{"compound": "3C-SiC", "space_group": "F-43m", "system": "-1.5% biaxial strain in the (110) plane", "method": "PBE+D4", "volume [Å³ per atom]": 10, "measured": "unstrained SiC (F-43m): volume = 10.35 Å³/atom (diffraction)"}
{"compound": "ScNbO4", "space_group": "P-4m2, No. 115", "method": "GGA-PBEsol", "volume [Å³ per atom]": 10}